the Rh-V-Al compound Rh₂VAl [I4/mmm] was studied in r2SCAN meta-GGA, where its volume equals 13.6 Å³ per atom.

the Hf-Pt compound HfPt [Pnma] was studied in r2SCAN meta-GGA, where its volume equals 18.6 Å³ per atom. As measured, HfPt (Pm-3m) has a volume of 16.85 Å³/atom (diffraction).